With EAM (force field), we obtain for NiAg in Pm-3m (remark: without LO-TO splitting) an ω_max(Γ) of 204 1/cm. Calculations on ordered Sn0.5Ge0.5 in F-43m, no. 216 with r2SCAN+rVV10 (remark: without LO-TO splitting) yield an ω_max(Γ) of 240 1/cm. Calculations on SnZnO2 in P4mm, no. 99 with PBE+D3 (remark: without LO-TO splitting) yield an ω_max(Γ) of 572 1/cm. With DFT-PBE, we obtain for wurtzite GaSb in P63mc (-0.5% uniaxial strain along [0001]) (remark: without LO-TO splitting) an ω_max(Γ) of 214 1/cm. Measurements on unstrained GaSb (zinc blende, F-43m) find a highest zone-centre phonon of 225.6 cm⁻¹ (Raman scattering). With SevenNet-l3i5 (machine-learned potential), we obtain for Nb2Ni2GeSi3 in Pm, no. 6 (remark: doubtful: it relaxed to a cell whose proportions differ from the given one's by over 8%; without LO-TO splitting) an ω_max(Γ) of 388 1/cm. Calculations on PbSi5C6 in P31m, no. 157 with GFN1-xTB (tight binding) (remark: without LO-TO splitting) yield an ω_max(Γ) of 803 1/cm. Calculations on YInGaN3 in Imm2, no. 44 with PET-MAD-S 1.6 (machine-learned potential) (remark: without LO-TO splitting) yield an ω_max(Γ) of 590 1/cm. Calculations on InRuSn4 in I4/mcm with SevenNet-l3i5 (machine-learned potential) (remark: without LO-TO splitting) yield an ω_max(Γ) of 143 1/cm. Calculations on NaAu7O4 in C2/m, no. 12 with SevenNet-l3i5 (machine-learned potential) (remark: without LO-TO splitting) yield an ω_max(Γ) of 554 1/cm. With PET-OMat-S+D3(BJ) (machine-learned potential), we obtain for HfZrS2Se2 in Pm, no. 6 (uniaxial [010] strain of +2.4%, laterally clamped) (remark: without LO-TO splitting) an ω_max(Γ) of 300 1/cm. With DFT-PBEsol, we obtain for Ti3Al in P6_3/mmc, no. 194 ((0001) biaxial strain, ε∥ = -2.25%, ε⊥ = 0) (remark: without LO-TO splitting) an ω_max(Γ) of 353 1/cm. Calculations on AlN in P-6m2, no. 187 with optB88-vdW (remark: without LO-TO splitting) yield an ω_max(Γ) of 850 1/cm. In the lab, AlN (F-43m) shows a highest zone-centre phonon of 646 cm⁻¹ (film, infrared spectroscopic ellipsometry).